Calculated properties

Compound, Symmetry, Case, Functional, Remark, Result, measured
cadmium(II) chloride, "P-4m2, no. 115", "atomically thin sheet, layer count 1", r²SCAN+D3(BJ), doubtful, hole effective mass (harmonic mean over directions) 1.694 mₑ, -
GaAl, "Pm, no. 6", "neutral V_Al defect (next to 8 Al and 4 Ga), 32-site supercell", r²SCAN, -, "near-Fermi-level density of states (DOS, window half-width ≈ 0.4 eV) 0.335 states/eV per atom", -
Cd2NF(11-20) surface, "R-3m, no. 166", 6.9 Å thin film, RPBE, -, work function 3.95 eV, -
Ru2CuAl, "Pmn21, no. 31", -, PET-OMat-S (machine-learned potential), -, formation energy -0.11 eV atom⁻¹, -
C38-type manganese aluminum germanide(100) surface, -, 9.6 Å thin film, GGA-PBE, -, "near-Fermi-level density of states (DOS, window half-width ≈ 0.2 eV) 0.547 states/eV per atom; spin polarization P close to the Fermi level -12.75 %; largest local spin magnetic moment μ_spin 2.585 Bohr magnetons", -
GaAlO3, "R3m, no. 160", "atomically thin sheet, layer count 1", PBE+D3, doubtful, E_vac − E_CBM 6.86 eV, -
BaAl4, "I4/mmm, no. 139", "K_Ba defect, site fraction 1/5", GGA-PBE, -, "near-Fermi-level density of states (DOS, window half-width ≈ 0.4 eV) 0.275 states/eV per atom", -
zinc-blende cadmium(II) sulfide, "F-43m, no. 216", -, LAK, -, atomic volume 26.7 A^3/atom, volume = 24.81 Å³/atom (diffraction)
NbWS4, R3m, "neutral S-on-W antisite, 24-atom cell", PBE+D3(BJ), -, average displacement of first-nearest-neighbor atoms away from the defect site 0.057 Å; maximum displacement of a host atom from its unrelaxed position 0.129 Å, -
NaCl-type caesium iodide(110) surface, -, 8.3 Å thin film, GGA-PBE, -, average nearest-neighbor distance ⟨d_NN⟩ 3.859 Å; film thickness measured between the outermost atomic centers 5.429 Å; shortest interatomic distance 3.834 Å, -
Ga4YInAl4N10, "Pm, no. 6", -, r²SCAN, doubtful: it includes the strain energy of another functional's geometry, formation energy -0.73 eV atom⁻¹, -
magnesium antimonate(100) surface, "P42/mnm, no. 136", 7.1 Å thin film, r²SCAN, -, average nearest-neighbor distance ⟨d_NN⟩ 1.947 Å; film thickness measured between the outermost atomic centers 6.869 Å; shortest interatomic distance 1.861 Å, -
Heusler LiPd2Ge, Fm-3m, "Co substituting for Pd, 1 in 16", r²SCAN, -, lattice parameter a 6.007 Å; average nearest-neighbor distance at the 8-coordinate dopant site 2.539 Å; volumetric strain based on volume per atom -0.996 %, -
scheelite zirconium orthogermanate(001) surface, -, 10.5 Å thin film, HSE06@PBE, -, E_vac − E_CBM 2.94 eV, -
CoNi, "Fd-3m, no. 227", -, CHGNet 0.3.0 (machine-learned potential), -, atomic volume 10.8 A^3/atom, -
WMoGeSi3(010) surface, "Amm2, no. 38", 4.6 Å thin film, GGA-PBE, doubtful, "near-Fermi-level density of states (DOS, window half-width ≈ 0.2 eV) 0.705 states/eV per atom", -